## 4H-SiC [P63mc], +2% uniaxial strain along [11-20], other dimensions held
GFN1-xTB (tight binding) results
remark: without LO-TO splitting
top zone-centre optical mode: 745 cm⁻¹
expt.: unstrained SiC (3-layer polytype, F-43m): highest zone-centre phonon 795 cm⁻¹ (Raman)

## SnPtS4, sheet
WC results
ionization potential: 6.08 eV

## Nb3MoS7Se [P3m1], +1% biaxial strain in the (0001) plane
DFT-LDA results
total energy per atom referenced to zero strain: 2.828 meV atom⁻¹
⟨σ$_∥$⟩ (tension positive): 2.417 GPa

## TaWS$_4$ (tantalum tungsten sulfide) [P-6m2, #187], under biaxial strain of +2% in the (0001) plane
PBE+D3(BJ) results
near-Fermi-level density of states (DOS, window half-width ≈ 0.2 eV): 0.398 states/eV per atom
total energy per atom referenced to zero strain: 11.92 meV atom⁻¹
⟨σ$_∥$⟩ (tension positive): 5.277 GPa

## ordered InP$_{0.5}$As$_{0.5}$ [P-4m2, #115], +0.75% uniaxial strain parallel to [001]
DFT (PBEsol) results
mean transverse normal strain: -0.256 %

## In2Ga3AsN4 [P1]
DFT (PBEsol) results
remark: doubtful: the gap is so narrow that the bands may be inverted
CBM effective mass: 0.03 m₀

## ordered Zr$_{0.25}$Ti$_{0.75}$O$_2$ [C222, #21], under biaxial strain of +2.4% in the (010) plane
rigid-ion Morse (force field) results
mean atomic volume: 12.4 Å^3/atom

## Na$_2$AgSn intermetallic [P6$_3$/mmc, #194], +2.25% uniaxial strain parallel to [0001]
DFT (PBEsol) results
theoretical band gap: 0.00 eV